Computed values

| Compound | Symmetry | Functional | Remark | Result | observed |
|---|---|---|---|---|---|
| hafnium titanium vanadium nitride (HfTi4VN6) | No. 123 | PBEsol | - | volume 9.6 Å³/atom | - |
| SrO (strontium oxide) | No. 194 | WC | - | volume 16.6 Å³/atom | SrO (Fm-3m): volume = 17.19 Å³/atom (298 K, diffraction) |
| Sn3Ge3S2Te4 | No. 8 | r2SCAN | - | mean electron mass 0.21 m_e | - |
| potassium thallium oxide (KTlO2) | No. 166 | SevenNet-l3i5 (machine-learned potential) | without LO-TO splitting | top optical phonon 391 cm-1 | - |
| cadmium zinc telluride (Cd2ZnTe3) | No. 36 | PBEsol | - | mean electron mass 0.07 m_e | - |
| rubidium zinc fluoride (Rb2ZnF6) | No. 225 | vdW-DF-cx | - | longitudinal speed of sound in a polycrystal 2.676 km/s; transverse speed of sound in a polycrystal 1.364 km/s; elastic Debye temperature 177.1 K | - |
| strontium scandium sulfide (SrSc2S4) | No. 97 | AM05 | doubtful: it includes the strain energy of another functional's geometry | energy of formation -1.70 eV/atom | - |
| Cu2CdSiSTe3 | Cm | HSE06 | - | calculated band gap 1.36 eV | - |